HSE06 predicts that WIn2O6 (P4_2/mnm) has a calculated bandgap energy of 2.94 eV. revPBE gives TiNbN2 (P4/mmm) a calculated bandgap energy of 0.00 eV. PBE0@PBE gives the (0 1 0) face of Ga2BaAs2 (P2_1/c) (20.2 Å thin film) a calculated bandgap energy of 1.77 eV. r2SCAN gives delta-tungsten monocarbide a calculated bandgap energy of 0.00 eV. Measurements on WC (P-6m2) find a band gap of 0 eV (a metal, no gap). r2SCAN gives the (1 1 0) face of Si2CGe (I-42d) (8.8 Å thin film) (remark: doubtful: the gap is so narrow that the bands may be crossed or inverted) a calculated bandgap energy of 0.10 eV. r2SCAN+rVV10 gives L10 NiFe a calculated bandgap energy of 0.00 eV. LDA gives tungsten(VI) sulfide (WS3) (P4/ncc) a calculated bandgap energy of 0.91 eV. optB88-vdW gives the (10-10) face of NiPtTe2 (P-3m1) (10.8 Å thin film) a calculated bandgap energy of 0.00 eV. HSE06+D3(BJ) gives the (11-20) face of InScCdO4 (R3m) (7.0 Å thin film) a calculated bandgap energy of 2.86 eV. PBE predicts that the (1 1 0) face of cubic zinc telluride (4.3 Å thin film) has a calculated bandgap energy of 2.34 eV. As measured, bulk ZnTe (cubic, F-43m) has a band gap of 2.28 eV (300 K, direct). PBE0@PBE predicts that Cd3HgS4 (Cm) has a calculated bandgap energy of 2.36 eV. r2SCAN gives the (0001) surface of hcp Rh (P63/mmc) (10.8 Å film) a calculated bandgap energy of 0.00 eV. In experiments on bulk Rh (phase not stated), the band gap is 0 eV (a metal, no gap). PBE+D3(BJ) predicts that the (001) surface of rock-salt CsCl (Fm-3m) (10.3 Å film) has a calculated bandgap energy of 4.66 eV. In the lab, bulk CsCl (Pm-3m) shows a band gap of 8.3 eV. PBEsol gives the (11-20) face of ditantalum carbide (Ta2C) (R-3m) (6.2 Å thin film) a calculated bandgap energy of 0.00 eV. Experiment gives bulk Ta2C (hexagonal) a band gap of 0 eV (metallic, no gap). RPBE predicts that CoVSi (Pnma) has a calculated bandgap energy of 0.00 eV. PBE gives the (0 1 0) face of ordered In0.5Ga0.5As0.5P0.5 (Pmc2_1) (14.3 Å thin film) a calculated bandgap energy of 0.72 eV. HSE06 gives the (10-10) face of wurtzite boron monophosphide (11.0 Å thin film) a calculated bandgap energy of 1.29 eV. Experimentally, bulk BP (adamantine, F-43m) has a band gap of 2.0 eV (300 K). HSE06@PBE gives Zr5HfN6O3 (Cm) a calculated bandgap energy of 2.96 eV. vdW-DF-C09 gives the (111) surface of Cu2O (Pn-3m) (9.8 Å film) a calculated bandgap energy of 0.60 eV. As measured, bulk Cu2O (Pn-3m) has a band gap of 2.16 eV. PBE+D3(BJ) gives the (0 1 0) face of indium(II) selenide (InSe) (Pnnm) (22.1 Å thin film) a calculated bandgap energy of 0.00 eV. Measurements on bulk InSe (phase not stated) find a band gap of 1.2 eV (approximate). r2SCAN gives TaZrHfN3 (I4mm) a calculated bandgap energy of 0.00 eV. PBE+D3 gives antimony orthophosphate (SbPO4) (P2_1/m) a calculated bandgap energy of 3.61 eV. PBEsol predicts that AlB3N3P (Cm) has a calculated bandgap energy of 0.43 eV. PBEsol predicts that the (1 0 0) face of ordered TiSe0.5S0.5 (Imm2) (4.9 Å thin film) has a calculated bandgap energy of 0.00 eV. PBEsol predicts that the (11-20) face of Cd3SSe2 (P-3m1) (3.9 Å thin film) has a calculated bandgap energy of 0.91 eV. r2SCAN gives the (100) surface of Y2BiO2 (I4/mmm) (9.7 Å film) a calculated bandgap energy of 0.00 eV. When bulk Y2BiO2 (I4/mmm) is measured, the band gap is 0 eV (a metal, no gap). PBE predicts that the (0 0 1) face of orthorhombic copper(II) sulphide (Cmcm) (21.9 Å thin film) has a calculated bandgap energy of 0.00 eV. optB88-vdW predicts that cesium lithium lanthanum chloride (Cs2LiLaCl6) (I4/mmm) has a calculated bandgap energy of 4.47 eV. PBE gives the (1 0 0) face of orthorhombic palladium monosilicide (11.1 Å thin film) a calculated bandgap energy of 0.00 eV. When bulk PdSi (B31, Pnma) is measured, the band gap is 0 eV (a metal, no gap). WC gives the (0 0 1) face of B20 RuGe (P2_13) (9.7 Å thin film) a calculated bandgap energy of 0.00 eV. In the lab, bulk RuGe (B20 cubic, P213) shows a band gap of 0.15 eV (ceramic, electrical resistivity). r2SCAN predicts that the (100) surface of PbSrNb2O6 (I-42m) (8.6 Å film) has a calculated bandgap energy of 0.00 eV. WC predicts that ordered Si3.5GeSn1.5C (Cm) has a calculated bandgap energy of 0.00 eV.